Crystal, Symmetry, System, Functional, Remark, Highest optical phonon frequency at Γ [1/cm], experiment
In2GaAl2P5, Cm, -, PET-MAD-S 1.6 (machine-learned potential), without LO-TO splitting, 431, -
CGeSi₁₄, P4̄2m, -, GFN1-xTB (tight binding), without LO-TO splitting, 485, -
2H-carborundum, -, under biaxial strain of +1.5% in the (0001) plane, PET-OMat-S (machine-learned potential), without LO-TO splitting, 792, "unstrained SiC (3C (zinc blende), F-43m): highest zone-centre phonon 797.5 cm⁻¹ (292 K, FTIR reflectance)"
Al₂InAs₂Sb, Imm2, -, LDA, without LO-TO splitting, 351, -
MoSSe, -, "sheet, +1.5% biaxial strain in its plane", GFN1-xTB (tight binding), without LO-TO splitting, 366, -
Al2PN, P-4m2, -, MACE-MPA-0 (machine-learned potential), without LO-TO splitting, 532, -
zinc-blende InP, F-43m, -, RPBE, without LO-TO splitting, 274, "highest zone-centre phonon 308.2 cm⁻¹ (zincblende, 4.2 K, quoted from earlier work)"
ZnCuO₂, P3m1, -, PBE, without LO-TO splitting, 454, -
Si₂GeSn, P4̄m2, "under biaxial strain of +2.4% in the (001) plane, other dimensions fixed", PBE, without LO-TO splitting, 341, -
ZnCdTe₂, P3m1, under biaxial strain of -0.75% in the (0001) plane, PBE, without LO-TO splitting, 165, -
Ti₃WO₈, P2/m, -, PBEsol, without LO-TO splitting, 731, -
GeSb₂O₆, R3, -, PBEsol, without LO-TO splitting, 702, -
Fe₂LaAlO₆, R3, -, PET-OMat-S (machine-learned potential), without LO-TO splitting, 664, -
zinc blende indium monoarsenide, F4̄3m, uniaxial strain ∥ [111]: -1%, PBEsol, without LO-TO splitting, 212, "unstrained InAs (F-43m): highest zone-centre phonon 221.8 cm⁻¹ (polycrystal, 295 K, micro-Raman)"
NbGaPb₂O₆, P4/mmm, -, SevenNet-l3i5 (machine-learned potential), without LO-TO splitting, 698, -
Na₂TeO, P31m, -, SevenNet-0 (machine-learned potential), doubtful: it relaxed to a cell whose proportions differ from the given one's by over 8%; without LO-TO splitting, 464, -
GeSO3, P21/m, -, r2SCAN, without LO-TO splitting, 939, -
Ni₇PtGe₇Si, Cm, -, SevenNet-0 (machine-learned potential), without LO-TO splitting, 312, -
Au₄N₃Cl₃, C2, -, PBE, without LO-TO splitting, 576, -
Hf₂Pb₂N₃F₃, Pmmm, -, SevenNet-l3i5 (machine-learned potential), without LO-TO splitting, 700, -
Al₂ScInO₆, P2₁/c, -, MACE-MPA-0 (machine-learned potential), without LO-TO splitting, 756, -
PbO, -, "sheet, +1.5% biaxial strain in its plane", PBEsol, without LO-TO splitting, 465, -
Ga₂TeSe, P6₃mc, -, LDA, without LO-TO splitting, 301, -
HfZrO₄ (hafnium zirconate), P4̄m2, 16 GPa, PBEsol, without LO-TO splitting, 719, -